With DFT-HSE06, we obtain for Al2In2PAs3 (space group C2/m) (+3.6% biaxial strain in the (001) plane, other dimensions held) a density of states within about 0.2 eV of the Fermi level of 0.319 states/eV per atom, an energy relative to the unstrained cell of 27.63 meV/atom and a mean in-plane stress, positive in tension of 5.541 GPa.
Calculations on YAuIn₅ (space group P4/mmm, no. 123) with DFT (LDA) yield a volume of 23.1 Å³ per atom.
Calculations on ordered Sc₀.₅Ga₀.₅N (space group R3̄m, no. 166) (-2% uniaxial strain along [0001]) with DFT-HSE06 yield a computed smallest direct gap of 4.232 eV.
In experiments on PdCd (P4/mmm), the volume is 16.64 Å³/atom (diffraction). With DFT-r2SCAN, we obtain for PdCd (space group P4/mmm, no. 123) a volume of 16.9 Å³ per atom.